formula; symmetry; system; theory; remark; result; measured
triclinic Ga2Al2Se3S3; P1; superlattice with 1/1 periodicity; PBE; -; ΔH_f -0.78 eV per atom; -
hexagonal NbMoSe2S2; P-6m2; superlattice with 2/2 periodicity; LDA; doubtful; mean density of states in a window of roughly ±0.4 eV centred on E_F 0.409 states/eV per atom; -
rhombohedral sodium niobate; R3c; -; PBE; -; average volume per atom 12.3 Å³/atom; volume 11.93 Å³/atom (84 K, diffraction)
orthorhombic Na2Bi2S3Se; Imm2; -; PBE; -; average volume per atom 24.8 Å³/atom; -